DFT results

We ran PBE on InH$_{2}$F (P4/mmm) and found that its D(E) averaged from about 0.2 eV below to about 0.2 eV above E$_{F}$ is 0.070 states/eV per atom, its VRH shear modulus G is 26.50 GPa, its E$_{Hill}$ is 68.23 GPa, its stiffness matrix element C11 is 110.9 GPa, its stiffness matrix element C12 is 12.83 GPa and its stiffness matrix element C13 is 9.43 GPa. We ran PBEsol on wurtzite CrSe and found that its D(E) averaged from about 0.2 eV below to about 0.2 eV above E$_{F}$ is 0.676 states/eV per atom, its average Fermi velocity is 3.168 10⁵ m/s, its electron spin polarization in an energy window around E$_{F}$ is 99.99 %, its maximum atom-resolved spin moment is 3.726 μB and its ΔE relative to the NiAs-type structure is 221.8 meV/atom. When CrSe (phase not stated) is measured, the ordered moment is 2.9 μB (for Cr, in the basal plane, only the component perpendicular to c; non-collinear umbrella structure, total moment is larger, neutron diffraction). When ordered BaZr$_{0.5}$Ti$_{0.5}$Se$_{3}$ (P-3m1) is calculated with PBEsol, the D(E) averaged from about 0.2 eV below to about 0.2 eV above E$_{F}$ is 0.310 states/eV per atom. When Mn$_{2}$Se$_{3}$ (R-3) is calculated with AM05, the D(E) averaged from about 0.2 eV below to about 0.2 eV above E$_{F}$ is 0.644 states/eV per atom and the maximum atom-resolved spin moment is 2.612 μB. When InAlO$_{3}$ (Pm-3m) is calculated with PBE, the D(E) averaged from about 0.2 eV below to about 0.2 eV above E$_{F}$ is 0.243 states/eV per atom. When BaSnNb$_{2}$O$_{6}$ (P4/mmm) is calculated with PBEsol, the D(E) averaged from about 0.2 eV below to about 0.2 eV above E$_{F}$ is 0.308 states/eV per atom. When Au$_{3}$Sn (Fm-3m) is calculated with LDA, the D(E) averaged from about 0.2 eV below to about 0.2 eV above E$_{F}$ is 0.196 states/eV per atom and the average Fermi velocity is 11.65 10⁵ m/s. When 4H-Ag (P63/mmc) is calculated with PBEsol, the D(E) averaged from about 0.2 eV below to about 0.2 eV above E$_{F}$ is 0.272 states/eV per atom, the average Fermi velocity is 13.60 10⁵ m/s and the energy relative to the R-3m phase is 0.37 meV/atom. We ran PBEsol on PbCdTe2 (R-3m) (+2.4% uniaxial strain along [0001]) and found that its D(E) averaged from about 0.2 eV below to about 0.2 eV above E$_{F}$ is 0.119 states/eV per atom. We ran PBEsol on Co (Im-3m) and found that its D(E) averaged from about 0.2 eV below to about 0.2 eV above E$_{F}$ is 1.494 states/eV per atom, its average Fermi velocity is 3.208 10⁵ m/s, its electron spin polarization in an energy window around E$_{F}$ is -79.98 % and its maximum atom-resolved spin moment is 1.788 μB. As measured, Co (Im-3m) has an ordered moment of 1.7 μB (film, for Co). We ran PBE on Pt$_{3}$NiGe$_{2}$Si$_{2}$ (Pm) (+1.5% shear strain between [010] and [100]) and found that its D(E) averaged from about 0.2 eV below to about 0.2 eV above E$_{F}$ is 0.301 states/eV per atom, its E$_{strained}$ − E$_{unstrained}$ is 0.767 meV/atom and its tangential stress is 1.057 GPa. When KPdIn (F-43m) (at 4.5 GPa) is calculated with PBE+rVV10L, the D(E) averaged from about 0.2 eV below to about 0.2 eV above E$_{F}$ is 0.504 states/eV per atom. We ran PBEsol on SrCo2ZrO6 (P4/mmm) (at 12 GPa) (remark: doubtful) and found that its D(E) averaged from about 0.2 eV below to about 0.2 eV above E$_{F}$ is 0.363 states/eV per atom. When Cd$_{2}$PF (R-3m) (at 2.5 GPa) is calculated with PBEsol (remark: doubtful), the D(E) averaged from about 0.2 eV below to about 0.2 eV above E$_{F}$ is 0.037 states/eV per atom. When epsilon-Ag3Sn (Pmmn) (-1.6% biaxial strain in the (001) plane) is calculated with PBEsol (remark: doubtful: the k-mesh, or the interpolation on it, may be too coarse), the D(E) averaged from about 0.2 eV below to about 0.2 eV above E$_{F}$ is 0.283 states/eV per atom. We ran revPBE on Ir$_{3}$Co$_{3}$Al$_{2}$ (P-6m2) and found that its D(E) averaged from about 0.2 eV below to about 0.2 eV above E$_{F}$ is 1.418 states/eV per atom, its electron spin polarization in an energy window around E$_{F}$ is -47.88 % and its maximum atom-resolved spin moment is 1.155 μB. We ran PBE on PdPb$_{2}$ (I4/mcm) and found that its D(E) averaged from about 0.2 eV below to about 0.2 eV above E$_{F}$ is 0.488 states/eV per atom. When TiTaCo$_{6}$ (P4/mmm) is calculated with PBE, the D(E) averaged from about 0.2 eV below to about 0.2 eV above E$_{F}$ is 1.094 states/eV per atom. We ran r2SCAN on MnS (P6$_{3}$mc) (at 2 GPa) (remark: doubtful) and found that its D(E) averaged from about 0.2 eV below to about 0.2 eV above E$_{F}$ is 0.693 states/eV per atom and its average Fermi velocity is 2.744 10⁵ m/s. We ran PBE on Ti$_{2}$PtPdSi$_{4}$ (Pm) (at 2.5 GPa) and found that its D(E) averaged from about 0.2 eV below to about 0.2 eV above E$_{F}$ is 0.433 states/eV per atom. When Mn$_{3}$Fe$_{3}$GaBi (P-6m2) (-3% uniaxial strain along [0001], other dimensions held) is calculated with PBE, the D(E) averaged from about 0.2 eV below to about 0.2 eV above E$_{F}$ is 0.761 states/eV per atom, the electron spin polarization in an energy window around E$_{F}$ is 24.37 %, the maximum atom-resolved spin moment is 1.945 μB, the E$_{strained}$ − E$_{unstrained}$ is 10.22 meV/atom and the σ$_{uniaxial}$ (tensile > 0) is -8.960 GPa. We ran PBEsol on YTiO3 (Pm-3m) (on the lattice of YAlO3) and found that its D(E) averaged from about 0.2 eV below to about 0.2 eV above E$_{F}$ is 0.301 states/eV per atom. When FeNiZnSn (P4mm) is calculated with PBEsol, the D(E) averaged from about 0.2 eV below to about 0.2 eV above E$_{F}$ is 0.772 states/eV per atom, the average Fermi velocity is 2.866 10⁵ m/s, the electron spin polarization in an energy window around E$_{F}$ is -53.00 % and the maximum atom-resolved spin moment is 2.461 μB. We ran rev-vdW-DF2 on HfReS$_{2}$Se$_{2}$ (P-6m2) (+3.6% biaxial strain in the (0001) plane) and found that its D(E) averaged from about 0.2 eV below to about 0.2 eV above E$_{F}$ is 0.393 states/eV per atom, its E$_{strained}$ − E$_{unstrained}$ is 35.13 meV/atom and its mean in-plane normal stress in the tension-positive convention is 7.122 GPa.